Computed values

Calculations on monoclinic yttrium oxyorthogermanate (C2/c) (biaxially strained by +1.2% in the (100) plane) with PBEsol yield a lattice parameter along the a axis of 14.76 Å, a lattice parameter b of 6.881 Å, a c-axis length of 10.52 Å, a mass density of 4.847 g/cm^3, a mean nearest-neighbour distance of 1.921 Å and a shortest bond length from Y to its first coordination sphere of 2.196 Å. As measured, Y2GeO5 (C2/c) has b = 6.829 Å (300 K, powder XRD, on the paper's own axes). As measured, unstrained Y2GeO5 (phase not stated) has a density of 4.83 g/cm³. With r2SCAN, we obtain for rock-salt mercury(II) selenide (Fm-3m) a calculated E_g of 0.0 eV. Measurements on HgSe (F-43m) find a band gap of 0.0 eV (zero-gap material).